Simulation summary

HSE06@PBE run on ZrWO5 (Pmn21, no. 31), under biaxial strain of +3.6% in the (010) plane (remark: doubtful: the cell's symmetry or starting geometry may have kept it from a lower structure) finished: calculated band gap = 1.87 eV
DFT (r2SCAN) run on LaAgZn (P-6m2, no. 187), under uniaxial strain of +2% in the [11-20] direction finished: calculated band gap = 0.00 eV
DFT (PBE) run on CaTi2O4 (Cmcm), -0.8% uniaxial strain along [010] finished: calculated band gap = 0.00 eV
DFT (LDA) run on ZrPtSi2 (Pmn21, no. 31), under biaxial strain of -3% in the (001) plane finished: calculated band gap = 0.00 eV
HSE06@PBE run on Ga2AlP3 (Cc) finished: calculated band gap = 2.29 eV
hybrid DFT (HSE06) run on NbPtS4 (C2/m, no. 12), external pressure of 3 GPa finished: calculated band gap = 1.20 eV
DFT (r2SCAN) run on LaNbO4 (Cmmm, no. 65) finished: calculated band gap = 2.40 eV; vs measured: LaNbO4 (monoclinic fergusonite, C2/c): band gap = 4.35 eV (powder, UV-vis diffuse reflectance)
r²SCAN+rVV10 run on Nb3VO8 (P2/m) finished: calculated band gap = 0.00 eV
hybrid DFT (HSE06) run on CdHgSe2 (P3m1, no. 156), +1% (0001) biaxial strain, out-of-plane dimension fixed finished: calculated band gap = 0.55 eV
PW91 run on HfZrCN (P2/m, no. 10), ordering with P2/m symmetry, 67% of pairs unlike finished: calculated band gap = 0.00 eV
GW (G0W0@PBEsol) run on MgSiN2 (R3m, no. 160) finished: calculated band gap = 3.14 eV; vs measured: MgSiN2 (Pna21): band gap = 5.6 eV (X-ray emission and absorption)
HSE06@PBE run on Nb2O5 (P21/m, no. 11), under uniaxial strain of +1.2% in the [100] direction finished: calculated band gap = 4.58 eV; vs measured: Nb2O5 (phase not stated): band gap = 3.4 eV (n-type)